DFT results

Calculations on fcc copper with PBE yield an atomic volume of 11.9 Å3/atom. In experiments on it, the volume is 11.60 Å³/atom (diffraction).
With PBEsol, we obtain for K3MoBr6 (Fm-3m) (on the lattice of K3MoCl6) a ⟨d_NN⟩ of 2.775 Å and a mean radius of the first coordination shell around the bromine site of 2.495 Å.
With PBE+D3(BJ), we obtain for AlB7P8 (Imm2) (at 1 GPa) an a of 3.262 Å, a b-axis length of 26.63 Å, a c-axis length of 5.752 Å, a crystallographic density D_x of 2.329 g/cm^3, a ⟨d_NN⟩ of 1.877 Å and a shortest Al nearest-neighbour distance of 2.062 Å.
With MACE-MPA-0 (machine-learned potential), we obtain for MgZnO2 (P3m1) (+3% biaxial strain in the (11-20) plane, other dimensions held) an elastic strain energy of 17.34 meV per atom and an average in-plane stress (tensile positive) of 6.997 GPa.
With Tersoff (force field), we obtain for Ge3Si7 (Cm) (+1.5% shear strain between [001] and [010]) an elastic strain energy of 0.705 meV per atom and a σ_shear of 0.725 GPa.
Calculations on ordered Sn₀.₂₅Ge₀.₇₅O₂ (No. 65) (uniaxial strain ∥ [010]: +2.4%) with PBEsol yield an a of 6.369 Å, a b-axis length of 6.583 Å, a c-axis length of 5.909 Å, a crystallographic density D_x of 6.228 g/cm^3, a ⟨d_NN⟩ of 1.912 Å and a shortest Ge nearest-neighbour distance of 1.878 Å.
With MACE-MPA-0 (machine-learned potential), we obtain for ordered PbZr₀.₅Ti₀.₅O₃ (No. 25) (+1% equibiaxial strain in (001), other strain components zero) (remark: doubtful: it relaxed to a cell whose proportions differ from the given one's by over 8%; without LO-TO splitting) a highest phonon wavenumber at q = 0 (without LO–TO splitting) of 747 cm⁻¹.
Calculations on Sn2Ge6Se5Te3 (Pm) with rVV10 yield an a of 8.994 Å, a b-axis length of 4.163 Å, a c-axis length of 11.90 Å, a crystallographic density D_x of 5.408 g/cm^3, a ⟨d_NN⟩ of 2.713 Å and a conventional unit cell angle β of 90.32 °.
With PBE, we obtain for a 2D form of ordered AsSeBr₀.₂₅Cl₀.₂₅I₀.₅ (uniaxial strain ε_xx = +2.25%, x ∥ shortest lattice vector) a directionally averaged hole effective mass (harmonic mean) of 1.184 m_e.
Calculations on ordered NiGe₀.₅Si₀.₅ (No. 26) with PBEsol yield an electronic DOS in a window of about ±0.2 eV centered on the Fermi energy of 0.274 states/eV per atom.
Calculations on CFTS (No. 42) (applied [010]–[100] shear of +3.38%) with PBEsol yield a ⟨d_NN⟩ of 2.276 Å, a shortest Sn nearest-neighbour distance of 2.486 Å and a longest Sn–neighbour distance in the first coordination sphere of 2.487 Å.
Calculations on AlGa₂N₃ (No. 156) with HSEsol yield a calculated VBM–CBM gap of 3.62 eV. When AlGa2N3 (alloy, P63mc) is measured, the band gap is 4.09 eV (film, photoluminescence peak).
Calculations on ordered Cd₀.₂Zn₀.₈O (No. 8) (biaxially strained by -1.6% in the (001) plane) with PBEsol (remark: doubtful: the gap is so narrow that the bands may be inverted) yield a CBM effective mass of 0.06 m_e.
With PBEsol, we obtain for ordered Ba₀.₇₅Sr₀.₂₅Te (No. 221) (uniaxial strain ∥ [110]: +2%) a directionally averaged hole effective mass (harmonic mean) of 0.355 m_e, an elastic strain energy of 1.840 meV per atom and an axial stress under uniaxial loading (tensile positive) of 0.731 GPa.
Calculations on vanadyl arsenate (No. 31) (biaxially strained by -0.75% in the (001) plane) with PBE+D3(BJ) yield a calculated VBM–CBM gap of 1.64 eV.
Calculations on Al₂Ba (No. 227) with PET-OMat-S (machine-learned potential) yield a lowest Γ-point phonon frequency excluding acoustic modes (imaginary reported as negative) of 98.78 cm⁻¹.
With SevenNet-l3i5 (machine-learned potential), we obtain for ordered CdS₀.₂₅Se₀.₂₅Te₀.₅ (No. 156) (P3m1-ordered, unlike-pair fraction 30%) a bulk modulus B of 38 GPa.
Calculations on SrReH9 (P63/mmc) with PBEsol yield a calculated VBM–CBM gap of 3.43 eV.
With PET-OMAD-S (machine-learned potential), we obtain for Ga7As6Sb (R3m) an E_f of -0.27 eV/atom.
Calculations on MgMn4S6 (R-3) (-2.4% biaxial strain in the (0001) plane) with PET-OMat-S (machine-learned potential) yield an elastic strain energy of 4.622 meV per atom and an average in-plane stress (tensile positive) of -1.295 GPa.
With r2SCAN, we obtain for Ag2Cu2Al3 (I4mm) (+1% biaxial strain in the (001) plane) a perpendicular strain ε_⊥ along the (001) normal of -1.394 %.
With PBEsol, we obtain for ordered Sn₀.₅Ge₀.₅S₀.₅Se₀.₅ (No. 6) (biaxially strained by +1% in the (001) plane) a CBM effective mass of 0.35 m_e.
With GW (G0W0 from PBE), we obtain for HfPtSi (F-43m) (+3% uniaxial strain along [001], other dimensions held) a calculated VBM–CBM gap of 1.47 eV.
With SevenNet-l3i5 (machine-learned potential), we obtain for AlFe₂Y₂Sb (No. 38) an E_f of -0.38 eV/atom.